Calculated properties

When CaNiF6 in R-3 (+1.5% uniaxial strain along [1-100]) is calculated with DFT-PBEsol, the V/N is 13.1 Å3/atom.

We ran PET-OMat-S (machine-learned potential) on VHfTaO6 in P42nm, tetragonal and found that its V/N is 11.9 Å3/atom.

When Ba2PtSe in R-3m, rhombohedral is calculated with PET-MAD-S 1.6+D3(BJ) (machine-learned potential), the V/N is 33.9 Å3/atom.

When hafnium tungstate in P-3m1, trigonal is calculated with HSE06+D3, the V/N is 16.6 Å3/atom.

We ran SOGGA11 on Fe2Mn3Ni in C2/m, monoclinic (remark: not the ground state; doubtful) and found that its V/N is 11.6 Å3/atom.

We ran DFT-r2SCAN on Zr2S in P63/mmc, hexagonal (-1.5% [0001] uniaxial strain) and found that its V/N is 20.3 Å3/atom.

Experimentally, SrP (P-62m) has a volume of 28.14 Å³/atom (diffraction). When SrP in C2/m, monoclinic is calculated with DFT-PBEsol, the V/N is 29.9 Å3/atom.

We ran DFT-r2SCAN on Hf3Al5B in R32, rhombohedral and found that its V/N is 16.3 Å3/atom.

When Pb4HgS3Se2 in R3m is calculated with DFT-r2SCAN, the V/N is 26.6 Å3/atom.

We ran WC on CaAg2S2 in P-3m1 and found that its V/N is 20.1 Å3/atom.

We ran r2SCAN+rVV10 on Fr2Mn2Br5Cl in Amm2 (remark: not the ground state) and found that its V/N is 32.1 Å3/atom.

We ran optPBE-vdW on VReAs in P4/nmm, tetragonal and found that its V/N is 16.2 Å3/atom.

When TiMo2TaSi4 in Pmm2, orthorhombic (+3% [010] uniaxial strain) is calculated with PET-OMAD-S (machine-learned potential), the V/N is 14.7 Å3/atom.

When GaIn3P4 in Pmn21, orthorhombic is calculated with DFT-r2SCAN, the V/N is 24.3 Å3/atom.

We ran DFT (LDA) on ZrCu5 in F-43m and found that its V/N is 12.6 Å3/atom.

We ran BEEF-vdW on SnGe in P-3m1 (+1.6% biaxial strain in the (0001) plane) and found that its V/N is 31.8 Å3/atom.

We ran DFT-HSE06 on In2BiSbO8 in Immm, orthorhombic and found that its V/N is 12.8 Å3/atom.

We ran SCAN+rVV10 on LaCuAl5 in P4/mmm and found that its V/N is 18.9 Å3/atom.

As measured, HfO2 (P21/c) has a volume of 11.53 Å³/atom (diffraction). We ran DFT-PBEsol on cotunnite hafnium(IV) oxide and found that its V/N is 9.8 Å3/atom.

We ran DFT-HSE06 on Sc2NiBi in Amm2, orthorhombic and found that its V/N is 21.0 Å3/atom.

We ran r2SCAN+D3(BJ)+SOC on HgZn3Se2Te2 in P3m1, trigonal and found that its V/N is 26.7 Å3/atom.

When B27 titanium monosilicide ((100) plane strained biaxially by -0.8%) is calculated with DFT-HSE06, the V/N is 14.4 Å3/atom.

We ran r2SCAN-L on Au2Cu3 in I4/mmm, tetragonal (3 GPa) and found that its V/N is 14.0 Å3/atom.

Experimentally, NbNi3 (Pmmn) has a volume of 12.32 Å³/atom (diffraction). When NbNi3 in Pm-3m is calculated with MS1, the V/N is 12.0 Å3/atom.